DFT results

- Co2MoNi [I-4m2, tetragonal]: PET-OMat-S (machine-learned potential) C44 145.9 GPa, Poisson's ratio from the Hill-averaged bulk and shear moduli 0.291, polycrystalline longitudinal sound velocity 6.087 km s⁻¹, S-wave velocity of the polycrystalline material 3.304 km s⁻¹, elastic Debye temperature θD 483.8 K
- CoO6Sr2Ta [Fm-3m, cubic]: GGA-PBEsol computed width of the largest electronic gap close to EF 0.793 eV
- BiO6ScZn2 [R3, rhombohedral], substitutional In on the Zn site (site 2 of 2), sublattice concentration 1/8: r²SCAN (remark: doubtful) total spin moment per cell 0.343 μB, largest atomic spin magnetic moment 0.018 μB
- Al2CuTi2 [Fmm2, orthorhombic]: EAM (force field) V/N 16 Å3/atom
- MoTa6 [R-3m, rhombohedral], substitutional Nb on the Ta site (next to 3 Mo and 11 Ta), sublattice concentration 1/24: r2SCAN+SOC (remark: doubtful: it includes the strain energy of another functional's geometry) substitution energy 0.1 eV
- MoTe2 (molybdenum ditelluride) [P-6m2, hexagonal], 2D sheet, 4 layers thick: LAK electron affinity (EA) 3.8 eV; vs experiment: MoTe2 (P63/mmc): electron affinity = 4.14 eV (film, 5.6 nm, UPS valence edge combined with the Tauc gap)
- half-Heusler GeIrNb, neutral Ir-on-Ge antisite, 48-atom simulation cell: r²SCAN computed occupied-unoccupied gap 0.000 eV
- Sn2Se3 (tin sesquiselenide) [Cc, monoclinic], neutral H interstitial, Se-rich environment, 30 atoms per supercell: LDA (remark: doubtful: it includes the strain energy of another functional's geometry) ΔEf 0.4 eV